| crystal | space group | system | theory | remark | result | expt. |
|---|---|---|---|---|---|---|
| RhPt2Ga2 | P-3m1 | (11-20) surface, 8.2 Å film | PET-OMat-S (machine-learned potential) | - | surface energy γ 1.36 J/m2 | - |
| PbRuTeO6 | P312 | - | DFT (PBEsol) | - | total magnetic moment per atom 0.22 μB per atom | - |
| Pt2FeW (100) surface | I4/mmm, tetragonal | 7.5 Å film | vdW-DF-C09 | - | WF 4.83 eV | - |
| Al3Co2Mn | P4/mmm, tetragonal | neutral Al-on-Mn antisite defect, 24-atom cell, from the pure elements | PET-OMat-S (machine-learned potential) | - | E_f 0.87 eV | - |
| WMn2Si | Fm-3m | - | DFT (PBEsol) | - | mean Fermi velocity ⟨vF⟩ 2.220 10⁵ m/s; VRH shear modulus G 142.3 GPa; Hill-averaged Young's modulus 368.1 GPa; elastic stiffness constant C11 486.9 GPa; elastic stiffness constant C12 202.6 GPa; elastic stiffness constant C44 142.3 GPa | - |
| cotunnite HfO2 | - | - | MACE-MPA-0 (machine-learned potential) | - | volume per atom 10.1 A^3/atom | HfO2 (P21/c): volume 11.53 Å³/atom (diffraction) |
| Y3PdAg2 | P-3m1 | (11-20) surface, 5.0 Å film | HSE06 hybrid DFT | - | theoretical energy band gap 0.00 eV | - |
| 1T-PdSe2 (11-20) surface | P-3m1, trigonal | 9.4 Å film | DFT-LDA | doubtful: it includes the strain energy of another functional's geometry | surface energy γ 0.82 J/m2 | - |
| V2TaSi6 | C222, orthorhombic | neutral Ta vacancy defect, 36-atom cell | MVS | - | electronic DOS in a window of about ±0.4 eV centered on the Fermi energy 0.348 states/eV per atom | - |
| ordered Cd0.5Hg0.5S0.5Se0.5 (100) surface | Pmn21, orthorhombic | 8.5 Å film | HISS | - | theoretical energy band gap 2.38 eV | - |
| ordered Mg0.25Hg0.5Zn0.25S | P3m1, trigonal | Cd substituting for Hg (site 2 of 2), 12.5% Cd | HSE06 hybrid DFT | - | lattice constant a 4.053 Å; lattice parameter c 13.26 Å; ⟨d⟩ from the doped site to its 4 NNs 2.524 Å; ΔV_atom/V_atom -0.125 % | - |
| Pt3LaSb | I4mm, tetragonal | - | PET-OMat-S (machine-learned potential) | - | elastic stiffness constant C44 37.86 GPa; Poisson's ratio (Voigt–Reuss–Hill average) 0.371; isotropic aggregate VP 3.570 km/s; transverse elastic wave velocity in the polycrystal 1.619 km/s; Debye temperature ΘD from the average sound velocity 195.9 K | - |
| L12 Pd3Fe | Pm-3m, cubic | As substituting for Fe, 1 in 8 | HSE06 hybrid DFT | doubtful | substitutional energy 0.10 eV | - |
| PbClI | P3m1, trigonal | two-dimensional crystal, 2 layers | HSE12 | - | theoretical direct gap Eg,dir 3.968 eV | - |
| HfSi2 | C2/c, monoclinic | Ga substituting for Si (next to 4 Hf and 4 Si), 1 in 20 | vdW-DF2 | - | electronic DOS in a window of about ±0.4 eV centered on the Fermi energy 0.224 states/eV per atom | - |
| Ni3C | R-3c | - | r2SCAN meta-GGA | - | electronic DOS in a window of about ±0.4 eV centered on the Fermi energy 0.582 states/eV per atom | - |